First-principles data

Within SCAN, B1 KF (remark: without LO-TO splitting) is found to have a highest optical phonon frequency at Γ of 199 cm-1. In the lab, it shows a highest zone-centre phonon of 185.8 cm⁻¹.

Within RPBE, rock-salt EuS (remark: without LO-TO splitting) is found to have a highest optical phonon frequency at Γ of 175 cm-1. Experiment gives it a zone-centre TO phonon of 178.4 cm⁻¹ (cubic, IR measurement).

Within rVV10, 1T-ZrS2 (space group P-3m1) (remark: without LO-TO splitting) is found to have a highest optical phonon frequency at Γ of 311 cm-1. As measured, it has a highest zone-centre phonon of 335 cm⁻¹ (Raman at room temperature).

AlAs was studied in PBE+D3 (remark: without LO-TO splitting), where its highest optical phonon frequency at Γ equals 359 cm-1. As measured, AlAs (F-43m) has a highest zone-centre phonon of 363 cm⁻¹ (zinc blende, Raman).